LiRhF6 (R-3): calculated and measured properties

Lattice constant a. Calculations give 5.195 Å with PBE and 4.894 Å with r2SCAN. Measurements give 5.02 Å (299 K, synchrotron powder XRD) and 5.02 Å (diffraction).

Volume. Calculations give 13.64 Å³/atom with MACE-MPA-0 (machine-learned potential), 11.99 Å³/atom with r2SCAN, 13.26 Å³/atom with PBE, 11.65 Å³/atom with r2SCAN+D3(BJ)-ATM and 13.66 Å³/atom with SevenNet-l3i5 (machine-learned potential). Measurements give 12.33 Å³/atom (diffraction).

Lattice constant c. Calculations give 13.47 Å with r2SCAN and 13.61 Å with PBE. In the lab it is 13.559 Å (299 K, synchrotron powder XRD).